Calculated properties

LiIrGa2 [Fm-3m] by DFT (PBEsol) => atomic volume 14 Å^3/atom [experimental value: volume 13.53 Å³/atom (diffraction)]
SbNO [I212121] by DFT (PBEsol) => atomic volume 20 Å^3/atom
CaI2 [P-62m] by mBEEF => atomic volume 36 Å^3/atom
Ti3C2N [I4/mmm] by r2SCAN+rVV10+SOC => atomic volume 10 Å^3/atom